1. silicon-XII, under an applied pressure of 2.5 GPa: EDIP (force field) (remark: doubtful: it relaxed to a cell whose proportions differ from the given one's by over 8%) mean atomic volume 18 Å3/atom; vs expt.: Si (Fd-3m) at ambient pressure: volume = 20.02 Å³/atom (diffraction)
2. Ca2O (space group R-3m): DFT (LDA) mean atomic volume 20 Å3/atom
3. cubic PdNi (space group Pm-3m, No. 221): PET-OMat-S (machine-learned potential) mean atomic volume 13 Å3/atom
4. rock-salt GeSe (space group Fm-3m), at 1.5 GPa: MACE-MPA-0 (machine-learned potential) mean atomic volume 22 Å3/atom; vs expt.: GeSe (Pnma) at ambient pressure: volume = 22.57 Å³/atom (diffraction)